First-principles data

[r²SCAN] CsOs2O6 (space group Fd-3m): ρ_calc = 7.73 g/cm3, E_hull (compound itself excluded from the hull) = -44 meV atom⁻¹, cohesive energy (E_coh) = 5.13 eV atom⁻¹, total density of states (TDOS) at EF = 0.26 per eV per atom
[the learned potential PET-MAD, at its own relaxed structure and not DFT's] triclinic Ge₂KS₆Tl (space group #1): V0 (MLIP-relaxed structure) = 26.01 A^3/atom, formation energy ΔEf with structures relaxed and evaluated by a machine-learned interatomic potential = -0.600 eV atom⁻¹, ML-potential decomposition energy (negative if stable, all structures relaxed with the same potential) = 36 meV atom⁻¹
[r2SCAN+rVV10 fit to orders, Monte Carlo] LiFeSiO4 (space group I-4), transition: Néel: Néel temperature TN from a fit to the energies of magnetic orderings = 6 K
[r2SCAN+U] monoclinic Li₂O₃Ti (space group #12): formation energy from the elements = -2.88 eV atom⁻¹; vs experiment: Li2O3Ti (C2/c): formation enthalpy -1670.7 kJ/mol, or -2.8859 eV/atom (298.15 K)
[r²SCAN] cubic PdSiV₆ (space group #200): shear modulus μ = 91 GPa, E = 237 GPa
[HSE] Li2BaSiO4 (space group I-42m): theoretical bandgap energy = 6.38 eV
[r²SCAN] B2 AuLu, element: H: average binding energy of inserted H = -0.02 eV
[r²SCAN] hexagonal BeHS₂Sm (space group #186): V/N = 16.2 A^3/atom
[a Pourbaix diagram (r2SCAN, with tabulated energies of ions and oxides)] Y2ScPt3 (space group Immm), pH: 7: energy above the Pourbaix hull at pH = 7 and E = 1.23 V = 4.16 eV atom⁻¹, fraction of atoms, not counting oxygen and hydrogen, that pass into solution or the gas phase at pH 7 and a potential of 1.23 V = 0.0 %, V(O-containing solid products)/V(parent) at pH 7, E = 1.23 V = 1.6
[GGA-PBE] Ni6AlSi2 (space group P-62m): shear modulus μ = 78 GPa, E = 206 GPa
[r2SCAN+rVV10] tetragonal BiNaO₆Ti₂ (space group #99): ρ_calc = 6.06 g/cm3, E_hull (compound itself excluded from the hull) = 57 meV atom⁻¹, cohesive energy (E_coh) = 5.72 eV atom⁻¹; vs experiment: Na0.5Bi0.5TiO3 (alloy, rhombohedral perovskite, R3c): density 6.01 g/cm³ (ceramic, X-ray density, powder XRD Rietveld)
[HSE] monoclinic ErFNaO₄P (space group #12) (remark: 4f levels left out): theoretical min. direct gap = 7.81 eV
[DD-r2SCANH] orthorhombic F₆Li₂Si (space group #18): difference between the lowest direct and fundamental band gaps (E_dir − Eg) in DD-r2SCANH = 0.00 eV
[HSE] LiInSiTe4 (space group I-4): theoretical min. direct gap = 2.22 eV
[r2SCAN+U] MnV2O7 (space group P21/c): V/N = 14.6 A^3/atom
[G₀W₀@r2SCAN (with r2SCAN's spin-orbit coupling added)] Se4S5 (space group C2): smallest direct bandgap in single-shot GW (G₀W₀) with spin–orbit effects = 2.78 eV, theoretical difference between the direct and fundamental band gaps (G0W0+SOC) = 0.17 eV